Simulation summary

| formula | space group | case | measured | method | remark | result |
|---|---|---|---|---|---|---|
| HfO4Pb | Cmmm, orthorhombic | - | - | PBEsol | - | Debye temperature derived from elastic moduli 394.8 K |
| Al2Ca3GaNbO14Si2 | C2, monoclinic | - | - | r²SCANh | doubtful: it includes the strain energy of another functional's geometry | enthalpy of mixing ΔH_mix from the P321 end members Ca3Al3Si2NbO14 and Ca3Ga3Si2NbO14 0.403 meV/atom |
| AlIn2Sc | P4/mmm, tetragonal | - | - | vdW-DF2 | - | single-crystal elastic constant C33 73.02 GPa; single-crystal elastic constant C44 15.84 GPa; VRH Poisson's ratio 0.329; polycrystalline longitudinal sound velocity 3.582 km/s; isotropic aggregate V_S 1.809 km/s; Debye temperature derived from elastic moduli 211.6 K |
| GaAl2N3 | Imm2 | +1% biaxial strain in the (001) plane | GaAl2N3 (alloy, P63mc): band gap = 4.87 eV (film, optical transmittance and reflectance) | DD-r²SCANH | - | calculated electronic band gap 5.24 eV |